DFT results

## AlBN2 [Cm, monoclinic], at a pressure of 4.5 GPa
r2SCAN+rVV10 results
a: 5.573 Å
unit cell dimension b: 2.698 Å
length of lattice vector c: 4.790 Å
mass density: 3.121 g cm⁻³
⟨dNN⟩: 1.577 Å
shortest N nearest-neighbour distance: 1.490 Å

## AuGaS2 [P42/m, tetragonal]
WC results
computed smallest valence-to-conduction band gap at the same k-point: 3.129 eV

## CaAuCu4 [F-43m, cubic]
r²SCAN results
λep: 0.304
mean free path le of conduction electrons at 300 K: 11.12 nm

## ordered GeS0.5Se0.5Te [Pm, monoclinic]
rVV10 results
bulk modulus K: 21 GPa

## Li2PtH6 [Fm-3m], +3.6% biaxial strain in the (001) plane, other dimensions held
GGA-PBEsol results
remark: without LO-TO splitting
maximum zone-center phonon frequency (no LO-TO splitting): 2124 cm^-1

## wurtzite BP [P63mc, hexagonal]
PET-OMat-S (machine-learned potential) results
average lattice thermal conductivity at 300 K: 358.1 W/(m K)
κph(300 K) perpendicular to the c axis: 377.1 W/(m K)
lattice thermal conductivity in the c direction at 300 K: 319.9 W/(m K)
isotropic average of the lattice thermal conductivity tensor at 300 K in the absence of isotopic disorder: 388.9 W/(m K)
observed: BP (F-43m): thermal conductivity 490 W/(m K) (295 K, time-domain thermoreflectance), thermal conductivity 350 W/(m K) (300 K), thermal conductivity 490 W/(m K)

## ordered Sc0.4In0.2Al0.4N [R3m, rhombohedral]
HSE results
computed bandgap: 1.98 eV

## RbRaF6 [Pm-3, cubic], +1% axial strain in the [001] direction
GGA-PBEsol results
wavenumber of the lowest-lying optical phonon at the Brillouin zone centre (negative if imaginary): 66.20 cm^-1

## ordered Hg0.2Zn0.8S0.2Se0.8 [R3m, rhombohedral], biaxially strained by -0.5% in the (10-10) plane
HSE results
computed smallest valence-to-conduction band gap at the same k-point: 1.200 eV
E_strain: 0.396 meV per atom
average in-plane normal stress (+ tensile, − compressive): -0.538 GPa

## TaPt5 [C2/m, monoclinic], biaxially strained by +3% in the (001) plane
HSE results
cell volume per atom: 15.8 Å3/atom

## In4PBiSb2 [R3m, rhombohedral]
PET-OMAD-S (machine-learned potential) results
remark: without LO-TO splitting
maximum zone-center phonon frequency (no LO-TO splitting): 293 cm^-1

## Hf2NbIn [Cmmm, orthorhombic]
MACE-MPA-0 (machine-learned potential) results
maximum zone-centre phonon frequency ω_max of the modelled cell: 162.3 cm^-1

## NiAs-type TiSe
DFT-LDA results
DOS within ~0.2 eV of EF: 0.672 states/eV per atom
mean Fermi speed: 2.309 10⁵ m/s

## In3Al2P5 [I-4m2], +2% biaxial strain in the (001) plane, other dimensions held
r²SCAN results
E_strain: 9.682 meV per atom
average in-plane normal stress (+ tensile, − compressive): 3.158 GPa

## Ba2Mn2FeCoP4 [C222, orthorhombic]
PET-OMat-S (machine-learned potential) results
isotropic aggregate VS: 2.825 km s⁻¹
elastic-constant Debye temperature TD: 352.6 K

## Hg3AsClI2 [Pm, monoclinic]
r²SCAN results
⟨d⟩ from the As site to its 4 NNs: 2.545 Å

## chalcopyrite AgInS2, under uniaxial strain of +2% in the [100] direction, other dimensions fixed
HSE results
⟨dNN⟩: 2.516 Å
shortest S nearest-neighbour distance: 2.486 Å
maximum distance from S to its first-shell neighbors: 2.606 Å

## Sc2LaCu [P4mm]
r²SCAN results
cell volume per atom: 24.3 Å3/atom

## TlFeB2O6 [R-3, rhombohedral]
GGA-PBEsol results
remark: not the ground state
me*: 1.30 m_e

## GeSiC [P3m1, trigonal], under uniaxial strain of -3% in the [0001] direction, other dimensions fixed
MACE-MPA-0 (machine-learned potential) results
remark: without LO-TO splitting
maximum zone-center phonon frequency (no LO-TO splitting): 687 cm^-1

## TiAu2Zn [Fm-3m, cubic]
HSE results
computed bandgap: 0.00 eV

## LuSc3Hf2C4 [C2, monoclinic]
r²SCAN results
avg. distance from Sc to its 4 NNs: 2.330 Å
avg. distance from Lu to its 4 NNs: 2.389 Å

## SrZrSi2O7 [C2, monoclinic], with the lattice vectors of SrZrGe2O7
HSE results
computed bandgap: 6.01 eV

## In3BP4 [Pmm2, orthorhombic]
GFN1-xTB (tight binding) results
remark: without LO-TO splitting
maximum zone-center phonon frequency (no LO-TO splitting): 612 cm^-1

## Sc2NiZn [Amm2, orthorhombic]
HSE results
computed bandgap: 0.00 eV

## CdGaAsS [R3m, rhombohedral]
DFT-LDA results
orientationally averaged effective hole mass (harmonic average): 0.070 m_e

## AlSiSe [R-3m, rhombohedral]
rVV10 results
cell volume per atom: 24.1 Å3/atom

## FeRh3Al2 [P4/mmm, tetragonal], +1.5% axial strain in the [100] direction
GGA-PBEsol results
remark: without LO-TO splitting
maximum zone-center phonon frequency (no LO-TO splitting): 378 cm^-1

## Cu3AsSe4 [P-43m, cubic], at a pressure of 1.5 GPa
r²SCAN results
DOS within ~0.2 eV of EF: 0.343 states/eV per atom

## NaY2AgSe4 [P2/m, monoclinic], at a pressure of 3 GPa
DD-r2SCANH results
computed bandgap: 2.69 eV

## ZrPd2Mg [P63/mmc]
HSE results
cell volume per atom: 17.8 Å3/atom

## YAsO3 [R3m, rhombohedral]
r2SCAN+D3(BJ)-ATM results
static dielectric constant κ: 7.0